Calculated properties

Compound; Space group; Case; experiment; Method; Remark; Result
CsTlRuH6; F-43m, No. 216; -; -; TM; doubtful: it includes the strain energy of another functional's geometry; enthalpy of formation 0.29 eV atom⁻¹
Ge8SiC7; P3m1, No. 156; at a pressure of 2 GPa; -; LAK; -; computed E_g 0.00 eV
Pt3Zn2Sn; P-3m1, No. 164; -; -; r2SCAN; -; computed E_g 0.00 eV
indium monosulfide; P6_3/mmc, No. 194; at a pressure of 8 GPa; InS (β, orthorhombic) at ambient pressure: smallest direct gap 2.58 eV; DD-r2SCANH; -; computed smallest valence-to-conduction band gap at the same k-point 2.382 eV
Ga2TeSe; Ima2, No. 46; (001) plane strained biaxially by +3%; GaTe0.5Se0.5 (alloy, monoclinic, C2/m): band gap 1.8 eV (nanostructure, photoluminescence); GW (G0W0 from HSE06); -; computed E_g 0.84 eV
pyrochlore lead pyrotantalate; Fd-3m, No. 227; -; -; r2SCAN; -; average volume per atom 14.1 Å^3/atom
BaGe3S4; Cmmm, No. 65; -; -; TPSS; -; average volume per atom 23.4 Å^3/atom
AgNi2IO6; R3, No. 146; -; -; PBEsol; not the ground state; "ν_H 0.390; longitudinal sound speed in the polycrystalline material 5.286 km/s; transverse elastic wave velocity in the polycrystal 2.243 km/s; Debye temperature from elastic constants 335.9 K"
InGaBi2; P3m1, No. 156; -; -; optB88-vdW; -; mean density of states in a window of roughly ±0.2 eV centred on E_F 0.095 states/eV per atom
SrTl2Se2O8; R-3m; -; -; PBEsol; -; "single-crystal elastic constant C33 52.02 GPa; single-crystal elastic constant C44 11.34 GPa; ν_H 0.413; longitudinal sound speed in the polycrystalline material 2.683 km/s; transverse elastic wave velocity in the polycrystal 1.032 km/s; Debye temperature from elastic constants 138.0 K"
Ti3MoN4; R-3m, No. 166; (0001) plane strained biaxially by +1%; -; MACE-MPA-0 (machine-learned potential); -; average volume per atom 9.8 Å^3/atom
Al2S3; I41md; -; -; HSE06; -; incompressibility 33 GPa
MnPd2Al4; R-3m, No. 166; fixed MnNi2Al4 cell; -; HSE06; -; "mean density of states in a window of roughly ±0.2 eV centred on E_F 0.234 states/eV per atom; spin polarisation of the electronic states near the Fermi level 21.49 %; largest atomic spin magnetic moment 3.595 μ_B"
Lu8AsP3Sb4; I4/mmm, No. 139; -; -; PBEsol+SOC; -; average volume per atom 23.8 Å^3/atom
stannite Cu2HgSnSe4; -; (001) plane strained biaxially by -1%; unstrained Cu2HgSnSe4 (tetragonal, I-42m): band gap 0.17 eV; PBEsol; -; computed E_g 0.00 eV
CoPd2; Immm, No. 71; -; -; MEAM (force field); -; "Voigt–Reuss–Hill shear modulus 107.5 GPa; Young's modulus (Voigt–Reuss–Hill average) 284.9 GPa; ν_H 0.325; longitudinal sound speed in the polycrystalline material 6.068 km/s; transverse elastic wave velocity in the polycrystal 3.092 km/s; Debye temperature from elastic constants 434.6 K"